Calculated properties

[an optimally tuned hybrid (PBE-based, with a spin-orbit correction)] orthorhombic HgAgTlTe2 in Cmc21: calculated excess of the least direct gap over the band gap, by the optimally tuned hybrid = 0.28 eV
[DFT (PBE)] HfFe5 in F-43m: largest atomic moment = 2.90 μB, magnetisation = 1.57 T, size of the spin polarisation at Fermi level = 20 %, lead of parallel spins over the best other order = 132 meV per magnetic atom
[r2SCAN meta-GGA] monoclinic Ni3Te4 in C2/m: formation energy = -0.19 eV/atom
[r2SCAN meta-GGA] RhSn in P213: density = 10.75 g/cm³, energy above competing phases = 27 meV/atom, cohesive energy = 4.81 eV/atom, states at Fermi level = 0.22 per eV per atom
[r2SCAN meta-GGA] tetragonal FeCuCa2O3Se in P4/nmm: volume = 14.1 Å³/atom
[a learned potential, on a structure that the potential relaxed and DFT didn't] orthorhombic CoMn2Ge2 in Pmma: volume by a learned potential, on a structure that it relaxed and DFT didn't = 13.95 Å³ per atom, formation energy by a learned potential, on a structure that it relaxed and DFT didn't = -0.174 eV per atom, energy above rivals by a learned potential, on a structure that it relaxed and DFT didn't = 46 meV per atom
[r2SCAN+rVV10] HfNBr in P4/nmm: density = 7.95 g/cm³, energy above competing phases = 180 meV/atom, cohesive energy = 6.09 eV/atom
[DFT (PBE)] rhombohedral W4ZrC5 in R-3m: formation energy = -0.21 eV/atom
[r2SCAN meta-GGA] rhombohedral tetratantalum hafnium pentacarbide in R-3m: net magnetic moment = 0.00 μB/atom
[r2SCAN meta-GGA] stannite-type ZnAg2GeS4: calculated band gap = 1.02 eV; vs experiment: band gap 2.5 eV (tetragonal)
[DFT (PBE)] cubic silicon dioxide in I4132: net magnetic moment = 0.00 μB/atom
[DFT (PBE)] LuMgIrPd in F-43m: density = 11.62 g/cm³, energy above competing phases = 67 meV/atom, cohesive energy = 4.92 eV/atom, states at Fermi level = 0.31 per eV per atom
[RPBE] orthorhombic LuPbO2F in Pnma, compare: mixture: volume in RPBE = 21.04 Å³ per atom, formation energy in RPBE = -2.556 eV per atom
[r2SCAN meta-GGA] hexagonal CuCsF4 in P-62m: net magnetic moment = 0.00 μB/atom
[r2SCAN meta-GGA] rhombohedral VGa3O7 in R3m: net magnetic moment = 0.00 μB/atom
[r2SCAN+rVV10] LiAcF4 in I41/a: volume = 14.5 Å³/atom
[r2SCAN meta-GGA] cubic CuPt3Mn4Sb4 in P-43m: volume = 19.7 Å³/atom
[r2SCAN+rVV10] TlLuTe2 in R-3m: density = 7.99 g/cm³, energy above competing phases = -50 meV/atom, cohesive energy = 4.14 eV/atom; vs experiment: density 7.73 g/cm³ (α-NaFeO2 type, X-ray density)
[HSE06 hybrid DFT] hexagonal ordered ZrBr1.5Cl0.5 in P-6m2: calculated band gap = 1.04 eV
[r2SCAN meta-GGA] monoclinic RhCoGe2 in P21/m: net magnetic moment = 0.00 μB/atom
[r2SCAN meta-GGA] MnCoP in F-43m: volume = 12.8 Å³/atom; vs experiment: MnCoP (Pnma): volume 11.64 Å³/atom (diffraction)
[r2SCAN meta-GGA] ThTi2N4 in P212121: formation energy = -1.72 eV/atom
[r2SCANh] delafossite LuAgO2 in R-3m: calculated least direct gap = 4.22 eV, density = 8.39 g/cm³
[HSE06 hybrid DFT] NaSi2BO6 in P1: calculated band gap = 7.08 eV